DFT results

Q: What does optB88-vdW give for Zn5Ge (C2/m, #12) (using the Pd5Ge cell parameters)?
A: The DOS within ~0.2 eV of E_F is 0.313 states/eV per atom.

Measurements on unstrained C (Fd-3m) find a volume of 5.67 Å³/atom (323 K, diffraction).
Q: What does PBEsol give for diamond (carbon) (uniaxial [111] strain of +1.2%)?
A: The V/N is 6 Å^3/atom.

Task: estimate the mBEEF result for NbCo2Cu (Fm-3m, #225) (biaxially strained by -1.5% in the (001) plane).
Answer: V/N 12 Å^3/atom

Q: What does PET-OMAD-S (machine-learned potential) give for Ag2HgSnS2Se2 (Fmm2, #42) (biaxially strained by +1.2% in the (001) plane) (remark: without LO-TO splitting)?
A: The highest phonon wavenumber at q = 0 (without LO–TO splitting) is 301 1/cm.

Task: estimate the HSE06 result for Mg3Pb3Se5Te (P3m1).
Answer: V/N 33 Å^3/atom

Task: estimate the LDA+SOC result for PoGa2S4 (I4/m).
Answer: calculated minimum direct energy gap 2.098 eV

Task: estimate the HSE06 result for CaMg5P4 (P-3m1).
Answer: E_f -0.9 eV/atom

Experimentally, unstrained SiP (Cmc21) has a density of 2.4 g/cm³ (powder).
Task: estimate the r2SCAN+D3(BJ) result for SiP (C2/m) (+1.5% uniaxial strain along [010]).
Answer: cell length a 15.57 angstrom, cell length b 3.571 angstrom, c-axis lattice parameter 9.283 angstrom, ρ 2.386 g/cm^3, mean nearest-neighbour distance 2.264 angstrom and min. P–1NN distance 2.253 angstrom